DFT results

Compound & Space group & Method & Remark & Bulk modulus B [GPa] & experiment \\
\hline
intermetallic SrScIr$_4$ & F$\bar{4}$3m, No. 216 & DFT (PBEsol) & - & 200 & - \\
intermetallic BaLaAu$_2$Sn$_2$ & P$\bar{3}$m1, No. 164 & SevenNet-0 (machine-learned potential) & - & 46 & - \\
barium copper selenide (Ba$_2$CuSe$_3$) & Immm, No. 71 & DFT (PBEsol) & - & 44 & - \\
YInSbAsO$_8$ & I$\bar{4}$m2, No. 119 & MACE-MPA-0 (machine-learned potential) & - & 131 & - \\
B$_5$P$_4$Sb & Imm2, No. 44 & DFT (PBEsol) & - & 153 & - \\
InGa2P2As & I-4m2 & PET-OMat-S (machine-learned potential) & - & 64 & - \\
barium copper phosphide (BaCu$_2$P$_4$) & I4/mmm, No. 139 & PET-OMat-S (machine-learned potential) & - & 78 & - \\
V4WRu & P4/mmm & MACE-MPA-0 (machine-learned potential) & - & 266 & - \\
CsAgSe & P4/nmm & PET-MAD-S 1.6 (machine-learned potential) & - & 23 & - \\
Sr$_6$Te$_5$Se & C2/m, No. 12 & PET-OMAD-S (machine-learned potential) & - & 35 & - \\
KGaGeSeS3 & P1 & DFT (PBEsol) & - & 21 & - \\
Ba2SrIn & P4/mmm & PET-OMat-S (machine-learned potential) & - & 14 & - \\
potassium sodium cadmium telluride (KNaCdTe$_2$) & I$\bar{4}$m2, No. 119 & WC & - & 19 & - \\
intermetallic HfCu$_4$Zn & F$\bar{4}$3m, No. 216 & MACE-MPA-0 (machine-learned potential) & - & 134 & - \\
strontium silver arsenide (Sr$_2$AgAs) & R$\bar{3}$m, No. 166 & DFT (PBEsol) & - & 27 & - \\
silver tetrafluoroborate & Cmcm, No. 63 & DFT (PBEsol) & - & 32 & - \\
In$_2$AlP$_2$As & P3m1, No. 156 & GFN1-xTB (tight binding) & - & 64 & - \\
intermetallic Hf$_2$MnPd & Fm$\bar{3}$m, No. 225 & HISS & - & 157 & - \\
Fr2NbSeI5 & I4mm & DFT (PBEsol) & - & 11 & - \\
cotunnite-type strontium hydride & - & DFT (PBEsol) & - & 41 & SrH2 (P63/mmc): bulk modulus = 42.4 GPa (extrapolated to zero pressure from above about 7 GPa, at room temperature, by x-ray diffraction under compression, on a powder) \\
calcium zinc aluminum silicide (CaZn$_2$AlSi) & I$\bar{4}$m2, No. 119 & DFT (PBEsol) & - & 73 & - \\
Hf4N2AsSb & P-6m2 & SevenNet-l3i5 (machine-learned potential) & doubtful: it relaxed to a cell whose proportions differ from the given one's by over 8% & 167 & - \\
ScCoNi2B2 & Cccm & DFT (PBEsol) & - & 230 & - \\
intermetallic Ru$_2$CuAl & P4/mmm, No. 123 & PET-OMAD-S (machine-learned potential) & - & 216 & - \\